Calculations on GaAlNP (P3m1) with HSE06 yield a volume of 15 Å³ per atom.
Calculations on Pt<sub>3</sub>CoCa<sub>2</sub> (No. 12) with TM yield a volume of 18 Å³ per atom.
With PET-OMAD-S (machine-learned potential), we obtain for Al<sub>2</sub>MgSe<sub>4</sub> (No. 121) an elastic constant C44 of 20.21 GPa, a Poisson's ratio (Hill average) of 0.293, a longitudinal speed of sound in a polycrystal of 4.065 km/s, a transverse speed of sound in a polycrystal of 2.200 km/s and an elastic Debye temperature of 251.2 K.
With HSE06, we obtain for CuRu<sub>4</sub>Ta<sub>3</sub> (No. 47) a bulk modulus of 264 GPa.
With HSE06, we obtain for MoS<sub>3</sub> (No. 74) (biaxially strained by +2% in the (001) plane, cell otherwise fixed) (remark: without LO-TO splitting) a highest zone-center phonon of 457 cm⁻¹.
Calculations on AlGa<sub>2</sub>In<sub>2</sub>P<sub>5</sub> (No. 119) (in the In<sub>2</sub>Ga<sub>2</sub>AlAs<sub>5</sub> lattice) with SCAN0 yield a calculated band gap of 2.2 eV.
Calculations on ZrP2O6F2 (P-3m1) (+1% biaxial strain in the (0001) plane) with LDA yield a calculated smallest direct gap of 3.958 eV.
With r2SCAN+SOC, we obtain for BaSrCu2Si2 (P-3m1) a volume of 24 Å³ per atom.
With HISS, we obtain for rhombohedral BaSrSe2O6 (No. 148) a calculated band gap of 6.5 eV.
Calculations on HfSiO<sub>4</sub> (No. 125) with r2SCAN yield a volume of 10 Å³ per atom. As measured, HfSiO4 (I41/amd) has a volume of 10.73 Å³/atom (diffraction).
With vdW-DF-C09, we obtain for GaAlS<sub>2</sub>F<sub>2</sub> (No. 6) a volume of 19 Å³ per atom.
Calculations on Ba2Se3S (P1) with optB88-vdW (remark: doubtful) yield an electron effective mass of 0.16 electron masses.
Calculations on NiPdSn (I4/mmm) with LDA yield a volume of 15 Å³ per atom.
With PBEsol, we obtain for ZnTi<sub>2</sub>N (No. 166) a lowest optical phonon at the zone centre (negative if imaginary) of 130.1 cm⁻¹, a resistivity from phonons at 300 K (in the basal plane) of 33.49 μΩ cm, a resistivity from phonons at 300 K (along c) of 39.37 μΩ cm, an electron-phonon coupling constant λ of 0.546 and an electrons' mean free path at 300 K of 3.762 nm.
With HSE06, we obtain for ZnCsSb (No. 194) a density of 4.784 g/cm³, a mean distance to the nearest neighbour of 3.113 Å, a lattice constant a of 4.595 Å, a lattice constant c of 12.15 Å and a mean distance from the Cs site to its 12 nearest neighbours of 4.033 Å. In the lab, it shows a = 4.559 Å (single crystal, 100 K, single-crystal X-ray diffraction).
Calculations on In<sub>2</sub>BAl<sub>2</sub>Sb<sub>5</sub> (No. 44) with PET-OMat-S (machine-learned potential) yield a shear modulus (Hill average) of 26.33 GPa, a Young's modulus (Hill average) of 66.88 GPa, a Poisson's ratio (Hill average) of 0.270, a Vickers hardness (empirical estimate) of 3.976 GPa, a longitudinal speed of sound in a polycrystal of 4.072 km/s and a transverse speed of sound in a polycrystal of 2.286 km/s.
Calculations on SnHgSr (No. 186) with r2SCAN+rVV10+SOC yield a calculated band gap of 0.0 eV.
With LDA, we obtain for YNaSSe (No. 160) an electron effective mass of 0.48 electron masses.
Calculations on Ag<sub>2</sub>RbCsBrCl<sub>3</sub> (No. 8) with PBEsol yield a formation energy of -1.2 eV per atom.
With HSE12s, we obtain for W<sub>2</sub>Pd<sub>2</sub>TiHf (No. 44) a volume of 17 Å³ per atom.
With HSE06, we obtain for CdInF<sub>3</sub> (No. 221) a calculated smallest direct gap of 4.364 eV.
With r2SCAN, we obtain for CuS (P63mc) (-2.4% biaxial strain in the (0001) plane) (remark: without LO-TO splitting) a highest zone-center phonon of 334 cm⁻¹. When CuS (P63/mmc) is measured, the highest zone-centre phonon is 475 cm⁻¹ (film, Raman spectroscopy).
With rev-vdW-DF2, we obtain for VPd2Au (P4/mmm) (remark: without LO-TO splitting) a highest zone-center phonon of 273 cm⁻¹.
Calculations on Pt<sub>3</sub>CoMg<sub>4</sub>Sb<sub>4</sub> (No. 215) with PBEsol+DMFT yield a calculated band gap of 0.0 eV.